First-principles data

When Au5SiP [P4/mmm] is calculated with r2SCAN meta-GGA, the density of electronic states g(E) within roughly 0.2 eV on either side of the Fermi level is 0.296 states/eV per atom.
When Cs2HgGeSe4 [I-42m] is calculated with HSE06 hybrid DFT, the orientationally averaged effective hole mass (harmonic average) is 0.793 m_0.
When CuV2Te4 [C2/m] is calculated with MACE-MPA-0 (machine-learned potential) (remark: without LO-TO splitting), the highest Γ-point phonon frequency is 206 cm⁻¹.
When K2PtP2 [Cmcm] is calculated with SCAN (remark: doubtful: it includes the strain energy of another functional's geometry), the E_form is -0.67 eV atom⁻¹.
We ran MACE-MPA-0 (machine-learned potential) on Ti3Cu [P4/mmm] and found that its E_form is -0.05 eV atom⁻¹.
When Ba2ZnO3 [C2/c] is calculated with MACE-MPA-0 (machine-learned potential), the cell volume per atom is 18.3 Å³/atom. As measured, it has a volume of 17.36 Å³/atom (diffraction).
When cubic perovskite KTaO3 is calculated with r2SCAN meta-GGA (remark: doubtful: two programs disagree under PBEsol), the lowest q = 0 optical phonon frequency ν_opt (minus sign if imaginary) is -26.74 cm⁻¹.
When Al3NAs2 [I-4m2] (+4.5% biaxial strain in the (001) plane) is calculated with DFT (PBEsol), the energy relative to the unstrained structure is 29.14 meV atom⁻¹ and the mean in-plane normal stress in the tension-positive convention is 5.831 GPa.
We ran r2SCAN+D3(BJ) on ScO2 [P-1] (ε_[001] = +1%, uniaxial) and found that its calculated bandgap is 0.00 eV.
We ran DFT (PBEsol) on SrSi2 [P6_3/mmc] and found that its E_form is -0.39 eV atom⁻¹. Experiment gives SrSi2 (I41/amd) a formation enthalpy of -120.9 kJ/mol (298 K, Knudsen effusion mass spectrometry and weight loss).
We ran SCAN on InBiS2 [P2/c] (remark: doubtful: it includes the strain energy of another functional's geometry) and found that its E_form is -0.49 eV atom⁻¹.
When α-PbO2-type GeO2 [Pbcn] (+4.5% shear strain between [010] and [100]) is calculated with PBEsol+D3(BJ), the calculated smallest valence-to-conduction band gap at the same k-point is 2.007 eV. When unstrained GeO2 (rutile, P42/mnm) is measured, the optical gap is 5.35 eV (direct-allowed transition).
We ran DFT (PBEsol) on ZnHgSe2 [Cm] (-1% uniaxial strain along [001]) and found that its lowest q = 0 optical phonon frequency ν_opt (minus sign if imaginary) is 19.31 cm⁻¹.
When WCuIrRh [F222] is calculated with DFT (PBEsol), the cell volume per atom is 13.6 Å³/atom.
When CsRbNa2Se2 [P4mm] is calculated with DFT (PBEsol), the cell volume per atom is 31.7 Å³/atom.
When AgPbSeF [P4/nmm] (-0.5% isotropic strain within the (001) plane) is calculated with CHGNet 0.3.0 (machine-learned potential), the energy relative to the unstrained structure is 0.184 meV atom⁻¹ and the mean in-plane normal stress in the tension-positive convention is -0.273 GPa.
We ran r2SCAN meta-GGA on Au2Sb [Fm-3m] and found that its E_form is 0.11 eV atom⁻¹.
We ran DFT-LDA on Mg4La [I4/m] and found that its cell volume per atom is 24.5 Å³/atom.
When Rb2ICl [Amm2] is calculated with DFT (PBEsol), the compression modulus is 12 GPa.
When LaPtIrGe2 [I-4m2] is calculated with r2SCAN meta-GGA, the density of electronic states g(E) within roughly 0.2 eV on either side of the Fermi level is 0.703 states/eV per atom, the unscreened plasma energy averaged over polarisation directions is 3.360 eV, the basal-plane Drude plasma energy ħω_p is 3.093 eV, the c-axis Drude plasma frequency is 3.838 eV, the ⟨ρλ⟩ (orientational average) is 16.64 10⁻¹⁶ Ω m² and the bulk resistivity × MFP, basal plane is 17.01 10⁻¹⁶ Ω m².
When Cu2HgSiSeTe3 [Cm] (ε_[100] = -2.4%, uniaxial) is calculated with HSE06 hybrid DFT, the calculated smallest valence-to-conduction band gap at the same k-point is 0.879 eV, the energy relative to the unstrained structure is 3.309 meV atom⁻¹ and the uniaxial normal stress (compression negative) is -1.542 GPa.
When MgHfCu4Zn2 [P4/mmm] is calculated with MACE-MPA-0 (machine-learned potential), the cell volume per atom is 14.5 Å³/atom.
We ran SevenNet-0+D3(BJ) (machine-learned potential) on Al2WO6 [P-31m] and found that its cell volume per atom is 9.5 Å³/atom.
When Pt3Se6S2 [P1] is calculated with HSE06 hybrid DFT, the cell volume per atom is 19.9 Å³/atom.